Computed values

Task: estimate the r²SCAN0 result for a neutral vacancy on the arsenic sublattice (V_As) (site 5 of 5) in ordered InP0.375As0.625 (R3m) (48-atom host supercell).
Answer: largest spin moment on one atom 0.107 μB

Task: estimate the r2SCAN meta-GGA result for a neutral vacancy on the tellurium sublattice (V_Te) (site 3 of 3) in ordered In0.75Ga0.25Te (Pmmm) (32-atom host supercell).
Answer: density of states within about 0.4 eV of the Fermi level 0.365 states/eV per atom

Task: estimate the PET-OMAD-S (machine-learned potential) result for aluminum at the silicon position (Al_Si) (5-fold site) in La2AuCu4Si3 (C222) (on 1 of 9 sublattice sites).
Answer: substitution energy 0.72 eV

Task: estimate the MACE-MPA-0 (machine-learned potential) result for ZrTiGe (Ima2).
Answer: transverse speed of sound in a polycrystal 3.077 km/s and elastic Debye temperature 387.5 K

Q: What does DFT (PBEsol) give for the (110) surface of Ti2Al3 (P4/m) (4.4 Å film)?
A: The surface energy is 2.33 J/m2.

Q: What does DD-RSH-CAM give for germanium at the phosphorus position (Ge_P) (site 1 of 4) in orthorhombic SiP2 (Pnma) (on 1 of 32 sublattice sites) (remark: doubtful)?
A: The theoretical widest gap near the Fermi level is 0.872 eV.
Experiment gives undoped SiP2 (Pnma) an optical gap of 2.06 eV (5.5 K, A-exciton photoluminescence).

Q: What does DFT (PBEsol) give for zirconium at the niobium position (Zr_Nb) in NbMoRu6 (P4/mmm) (on 1 of 4 sublattice sites)?
A: The density of states within about 0.4 eV of the Fermi level is 1.063 states/eV per atom.

Task: estimate the optB88-vdW result for tin at the indium position (Sn_In) (site 3 of 5) in In5GaP2Sb4 (P1) (on 1 of 10 sublattice sites).
Answer: density of states within about 0.4 eV of the Fermi level 0.161 states/eV per atom